* AlN: GW (G0W0 from PBE) calculated VBM–CBM gap 5.78 eV [expt.: band gap = 6.2 eV (2H, 300 K)]
* Ga₂In₃As₂Sb₃ in Cm, no. 8: SevenNet-l3i5 (machine-learned potential) (remark: without LO-TO splitting) highest phonon wavenumber at q = 0 (without LO–TO splitting) 207 1/cm
* VWS₂Se₂ in P3m1, no. 156, -2% (0001) biaxial strain: SCAN magnetic moment per atom 0.15 Bohr magnetons per atom
* scheelite-type ZrGeO₄: HSE calculated VBM–CBM gap 5.79 eV
* hexagonal GaP: GGA-PBEsol calculated VBM–CBM gap 1.27 eV [expt.: GaP (wurtzite, P63mc): band gap = 2.13 eV (nanostructure, 4 K)]
* NbZr₄O₁₀ in Immm, no. 71: SevenNet-l3i5 (machine-learned potential) average volume per atom 11.3 Å3/atom
* Co10NiCu in P3m1, -0.8% biaxial strain in the (0001) plane: EAM (force field) average volume per atom 11.0 Å3/atom
* WO₃ in P4/nmm, no. 129: GGA-PBEsol bulk modulus 188 GPa [expt.: WO3 (P21/c): bulk modulus = 27 GPa]
* YScO₃ in R3̄c, no. 167: HSE06+D3(BJ) calculated smallest direct gap 4.951 eV
* Sn₄Cu₄PdAu₃ in Amm2, no. 38: GGA-PBEsol lattice parameter a 5.681 angstrom, length of lattice vector b 5.675 angstrom, cell parameter along the c axis 12.91 angstrom, ρ 11.38 g/cm3, average nearest-neighbour interatomic distance 2.653 angstrom, shortest center-to-vertex distance in the Sn coordination polyhedron 2.662 angstrom
* NbMg₁₄Ca in P6̄m2, no. 187, -0.8% (0001) biaxial strain: PET-OMat-S (machine-learned potential) strain-induced change in total energy 0.853 meV/atom, average in-plane stress (tensile positive) -0.744 GPa
* HfTiPb₂O₆ in P4/mmm, no. 123, at 8 gigapascals: GGA-PBEsol average volume per atom 12.6 Å3/atom
* Al₂AgCuSe₄ in I4̄, no. 82: PBE0 calculated VBM–CBM gap 2.86 eV
* GaInPSb in Pm, no. 6: LAK N(E) within ~0.2 eV of EF 0.029 states/eV per atom
* L12 InAg₃: GGA-PBEsol (remark: without LO-TO splitting) highest phonon wavenumber at q = 0 (without LO–TO splitting) 158 1/cm
* PtSe₂, 2D form, lattice fixed to that of PtS₂: GGA-PBE (remark: without LO-TO splitting) highest phonon wavenumber at q = 0 (without LO–TO splitting) 233 1/cm
* SnCd₄SiO₈ in I4̄, no. 82, uniaxial strain ∥ [001]: +1.5%, transverse dimensions constant: HSE06@PBE calculated VBM–CBM gap 2.51 eV
* Pb₂NaCsBr₆ in P4/mmm, no. 123: GGA-PBE (remark: doubtful: it includes the strain energy of another functional's geometry) formation energy from the elements -1.23 eV atom⁻¹
* AlGa₄P₅ in I4̄m2, no. 119: DFT-LDA direction-averaged hole mass mh (harmonic mean) 0.227 m0
* Cu₂La in P6/mmm, no. 191, -1.5% (112̄0) biaxial strain: PET-OMat-S (machine-learned potential) average volume per atom 20.5 Å3/atom [expt.: unstrained Cu2La (P6/mmm): volume = 20.81 Å³/atom (diffraction)]
* PbTlI₃ in Pm3̄m, no. 221: rSCAN softest optical mode frequency at q = 0 (negative if unstable) -36.38 1/cm
* Ga₄TeSeS₂ in Cm, no. 8: MACE-MPA-0 (machine-learned potential) average volume per atom 25.0 Å3/atom
* MgPbSeTe in P3m1, no. 156: WC average volume per atom 34.6 Å3/atom
* ZrHfSi₂S₈ in P422, no. 89: PET-MAD-S 1.6 (machine-learned potential) Hill shear modulus 49.02 GPa, Hill-averaged Young's modulus 127.5 GPa, C11 163.3 GPa, C12 90.90 GPa, C13 61.93 GPa, C33 199.6 GPa